First-principles data

At the PET-MAD-S 1.6 (machine-learned potential) level, AlAgBaH6 (space group F-43m) shows a minimum optical phonon frequency ω_min at the Γ point (imaginary modes negative) of 82.78 1/cm.
Experimentally, unstrained CdS (F-43m) has a volume of 24.81 Å³/atom (diffraction). At the GGA-PBEsol level, CdS (cadmium(II) sulfide) (space group R3m) (ε_[1-100] = -1.5%, uniaxial) shows a mean atomic volume of 25 Å³ per atom.
According to GGA-PBEsol, Ru5MoSi4 (space group P4/mmm) has a mean atomic volume of 13 Å³ per atom.
At the r²SCAN level, ScCd2CuTe4 (space group I-42m) shows a mean atomic volume of 33 Å³ per atom.
According to MACE-MPA-0 (machine-learned potential), anhydrous copper nitroprusside (CuFeC5N6O) (biaxially strained by -0.8% in the (110) plane) has a strain-induced change in total energy of 0.461 meV atom⁻¹ and an average in-plane stress (σ_xx + σ_yy)/2 (tensile > 0) of -0.466 GPa.
At the SevenNet-l3i5 (machine-learned potential) level, Al2ZnCu3 (space group Imma) (remark: doubtful: it relaxed to a cell whose proportions differ from the given one's by over 8%) shows an E_f of -0.2 eV per atom.
According to SevenNet-l3i5 (machine-learned potential), Ni2Sc3Si4 (space group C2/m) has an E_f of -0.8 eV per atom.
At the GGA-PBEsol level, CoPtFe3Mn3 (space group P4mm) (biaxially strained by +1.5% in the (001) plane) (remark: doubtful) shows an average DOS within approximately ±0.2 eV of the Fermi level of 1.202 states/eV per atom, a spin polarisation near the Fermi level of 2.68 %, a largest single-site spin moment (m_max) of 1.974 μ_B, a strain-induced change in total energy of 4.846 meV atom⁻¹ and an average in-plane stress (σ_xx + σ_yy)/2 (tensile > 0) of 4.807 GPa.
According to GGA-PBEsol, Ga7Nb10 (space group P-31m) has a mean atomic volume of 17 Å³ per atom.
According to GGA-PBEsol, Co5Rh (space group P-62m) has a net magnetic moment μ of 1.5 μB per atom.
At the TM level, YSc2GaN4 (space group P1) (P1 order with 54% unlike pairs) (remark: doubtful: it includes the strain energy of another functional's geometry) shows an E_f of -1.4 eV per atom.
According to MACE-MPA-0 (machine-learned potential), CsRb3Gd4O8 (space group R-3m) (remark: without LO-TO splitting) has a top zone-centre optical mode of 457 1/cm.
At the HSE06+D3 level, HgGaCl4 (space group P-1) (at 1 GPa) (remark: doubtful: two programs disagree under rev-vdW-DF2) shows a volumetric change of -9.354 %.
At the HSE level, Al2Cu3CoHf2 (space group P3m1) (ε_[11-20] = +1.6%, uniaxial) shows a mean atomic volume of 15 Å³ per atom.
According to HSE12, Al2AgPd6 (space group Fmmm) (in the Pd6CuAl2 lattice) has an average DOS within approximately ±0.2 eV of the Fermi level of 0.229 states/eV per atom.
According to SCAN0, C12H4P2Se2 (space group P-1) has a calculated energy band gap of 2.0 eV.
According to r²SCAN+rVV10, MnB4 (manganese tetraboride) (space group Immm) (↑↑↓) has a net magnetic moment μ of 0.0 μB per atom.
At the r²SCAN level, Ga4P2AsSb (space group P3m1) (biaxially strained by +3% in the (0001) plane) shows a (0001) out-of-plane strain of -1.024 %.
At the HSE level, Cd6S2SeTe3 (space group Cm) shows a calculated energy band gap of 1.3 eV.
At the r²SCAN level, CoRu4Zr5 (space group P4/mmm) (at a pressure of 6 GPa) (remark: doubtful) shows an average DOS within approximately ±0.2 eV of the Fermi level of 0.403 states/eV per atom.
According to HSE, Al2AgS4 (space group P-42m) has a calculated energy band gap of 0.0 eV.
According to SevenNet-0 (machine-learned potential), Cr3BP (space group Cmcm) (remark: doubtful: it relaxed to a cell whose proportions differ from the given one's by over 8%; without LO-TO splitting) has a top zone-centre optical mode of 640 1/cm.
Measurements on GeSe (Pnma) find a formation enthalpy of -50.3 kJ/mol (298.15 K). According to TM, GeSe (germanium(II) selenide) (space group P6_3mc) (remark: doubtful: it includes the strain energy of another functional's geometry) has an E_f of 0.0 eV per atom.
According to MACE-MPA-0 (machine-learned potential), Al5PtCoTa (space group Pmm2) has a mean atomic volume of 14 Å³ per atom.
At the r²SCAN level, Ti2Ru (space group P-3m1) shows an E_f of -0.5 eV per atom.
At the HSE level, Co5RhMo2 (space group Amm2) shows a calculated energy band gap of 0.0 eV.
According to r²SCAN, B1 yttrium(III) nitride (under biaxial strain of +1.6% in the (110) plane, other dimensions fixed) (remark: without LO-TO splitting) has a top zone-centre optical mode of 192 1/cm.
At the vdW-DF-cx level, ScLuCs2S4 (space group R-3m) (remark: doubtful: it includes the strain energy of another functional's geometry) shows an E_f of -2.1 eV per atom.
At the DFT-LDA level, PdBaSi (space group P2_13) (remark: doubtful: it includes the strain energy of another functional's geometry) shows an E_f of -0.8 eV per atom.
At the r²SCAN+rVV10 level, TiZrK2O6 (space group Cm) (ε_[100] = +1.6%, uniaxial) (remark: doubtful) shows a hole eff. mass (directional harmonic avg.) of 4.641 m_0.
According to r²SCAN+D3(BJ), C7H7BrN2O (space group P-1) has a calculated energy band gap of 2.7 eV.
At the HSE level, NiCo6Ag (space group P4/mmm) (remark: doubtful: the cell isn't fully relaxed) shows an average DOS within approximately ±0.2 eV of the Fermi level of 0.305 states/eV per atom, a spin polarisation near the Fermi level of -35.98 % and a largest single-site spin moment (m_max) of 2.173 μ_B.